First-principles data

Within HSE06, GaRhZn₂ (P6₃/mmc) is found to have a computed band gap of 0.00 eV.
Al₂Ca₃Te₆ (R3) (-3% (0001) biaxial strain, out-of-plane dimension fixed) was studied in DD-RSH-CAM, where its computed band gap equals 2.09 eV.
Within PBEsol, AsGa₃PSb (Imm2) is found to have a computed band gap of 0.26 eV.
Within HSE06, delafossite ScCuO2 (R-3m) is found to have a computed band gap of 3.66 eV. Experiment gives it an optical gap of 3.88 eV (3-layer polytype, powder, UV-vis absorption spectra).